Simulation summary

Crystal; Space group; Case; Theory; Remark; Result; experimental value
cubic FeZn6; Fm-3m; -; DFT-LDA; -; "density of states within about 0.2 eV of the Fermi level 0.368 states/eV per atom; spin polarisation near the Fermi level -1.66 %; magnetocrystalline anisotropy (positive for an easy axis) 0.000 meV/atom; magnetocrystalline anisotropy per volume (positive for an easy axis) 0.000 MJ/m³; orbital moment of the most magnetic element 0.029 μB"; -
rhombohedral Mn2S3; R-3c; pressure: 6 GPa; HSE; -; computed band gap 0.00 eV; -
monoclinic Au2Ba2Zn; C2/m; biaxial ε∥ = -0.8%, (001) plane; PET-OMAD-S (machine-learned potential); -; volume 29.0 Å³/atom; -
CaSn3; Pm-3m; -; r²SCAN; -; volume 26.7 Å³/atom; volume 26.49 Å³/atom (diffraction)
Ti2CoAl3; Cmmm; -; PBEsol+DMFT; -; "largest lasting moment of a d shell in the paramagnet 0.517 μB; largest instantaneous moment of a d shell 1.656 μB; mass enhancement of the quasiparticles 1.456"; -
YLa3O6; R-3; -; GGA-PBEsol; -; formation energy -3.47 eV/atom; -
tetragonal Na2Se4SiZn; I-4; -; TASK; doubtful; hole mass (harmonic mean over directions) 0.787 m_e; -
hexagonal Cr6Ge6Nb; P6/mmm; -; PET-OMat-S (machine-learned potential); without LO-TO splitting; highest zone-center phonon 342 cm-1; -
KTlO; C2/m; -3.6% uniaxial strain along [010]; TASK; -; hole mass (harmonic mean over directions) 1.649 m_e; -
monoclinic As5Ga6Sb; Pm; -; HSE; -; computed band gap 0.82 eV; -
tetragonal CuGa2NiZr8; P422; -; MACE-MPA-0 (machine-learned potential); -; formation energy -0.33 eV/atom; -
triclinic HfLi4Na4O8Zr; P-1; -; LAK; doubtful: it includes the strain energy of another functional's geometry; formation energy -2.61 eV/atom; -
monoclinic GeO4Zr; Cm; constrained to the TiGeO4 lattice; LAK; -; computed smallest direct gap 4.738 eV; -
orthorhombic O8U3; Cmmm; biaxial ε∥ = +2.25%, (010) plane; MS1; -; magnetic moment 0.18 μB/atom; -
D019 Fe3Ga; P63/mmc; -3% biaxial strain in the (0001) plane; r²SCAN; -; magnetic moment 1.77 μB/atom; -
MgTiPd2; Cmmm; -; r²SCAN; -; "density 7.469 g/cm³; mean distance to the nearest neighbour 2.711 Å; lattice constant a 6.602 Å; lattice constant b 12.91 Å; lattice constant c 2.975 Å; mean distance from the Ti site to its 14 nearest neighbours 2.905 Å"; -
rhombohedral ordered Si0.25Ge0.75; R3m; -; r²SCAN; -; formation energy 0.01 eV/atom; -
tetragonal Mg3N2OZn; P4/mmm; -; r²SCAN; doubtful; hole mass (harmonic mean over directions) 1.187 m_e; -
A15 IrTi3; -; -; r²SCAN; -; formation energy -0.62 eV/atom; -
Sc2SiO5; Pnma; -; MACE-MPA-0 (machine-learned potential); -; lowest optical phonon at the zone centre (negative if imaginary) 89.92 cm⁻¹; -
tetragonal Au8Ni; I4/mmm; [100] axis strained uniaxially by -2%; r²SCAN; -; volume 16.8 Å³/atom; -
rhombohedral GaIn6N7; R3; [1-100] axis strained uniaxially by +2.4%; GGA-PBEsol; -; volume 15.0 Å³/atom; -
hexagonal CaPt3Si2; P6/mmm; -; RPA@r²SCAN; -; formation energy -0.80 eV/atom; -
Mo2GaC; R-3m; -; HSE12s; -; "density of states within about 0.2 eV of the Fermi level 0.811 states/eV per atom; mean Fermi velocity 4.335 10⁵ m/s"; -